Measurements on ZnSe (F-43m) find a formation enthalpy of -164 kJ/mol, or -0.8499 eV/atom (experimental value from handbooks). According to r2SCAN, zincblende ZnSe has an energy of formation of -0.85 eV per atom.
At the r²SCAN+rVV10 level, LiLaAgTe4 [P4/nmm, No. 129] shows an energy of formation of -0.95 eV per atom.
At the r2SCAN level, HgGa4As4S [R3m, No. 160] shows an energy of formation of -0.42 eV per atom.
According to r²SCAN+rVV10, ZnVB4C16N16 [P-3m1, No. 164] has an energy of formation of 0.15 eV per atom.